C10H14Cl6N4Sn (P-1): calculated and measured properties

Volume
- measured: 13.00 Å³/atom (293 K, diffraction)
- calculated, r2SCAN+rVV10: 12.31 Å³/atom